orthorhombic K4P3 (#63) by PBE+D3(BJ) (remark: doubtful: it includes the strain energy of another functional's geometry) → ΔEf -0.4 eV/atom
cubic germanium antimonide (GeSb) (#221) by DFT-r2SCAN → ΔEf 0.5 eV/atom
orthorhombic CoNiSi2 (#31), +1% equibiaxial strain in (100) by GFN1-xTB (tight binding) → volume 13 Å^3/atom
orthorhombic NiAgSn8 (#21) by SevenNet-l3i5 (machine-learned potential) → B0 42 GPa
trigonal Ti4In2CO (#164), -1.5% equibiaxial strain in (0001) by DFT-PBEsol → volume 14 Å^3/atom
aluminum antimonide (AlSb) by PET-OMAD-S (machine-learned potential) → volume 29 Å^3/atom; vs experiment: volume = 28.86 Å³/atom (diffraction)
D0a NbNi3 by DFT-r2SCAN → a-axis length 4.217 Å, cell length b 5.063 Å, unit-cell parameter c 4.511 Å, crystal density 9.277 g/cm³, average nearest-neighbor distance ⟨dNN⟩ 2.503 Å, shortest bond length from Ni to its first coordination sphere 2.492 Å; vs experiment: a = 4.26, b = 5.116, c = 4.565 Å (diffraction, on the paper's own axes)
MoSeTe (P63mc), -1% biaxial strain in the (0001) plane by GW (G₀W₀@PBE) → computed direct gap Eg,dir 1.571 eV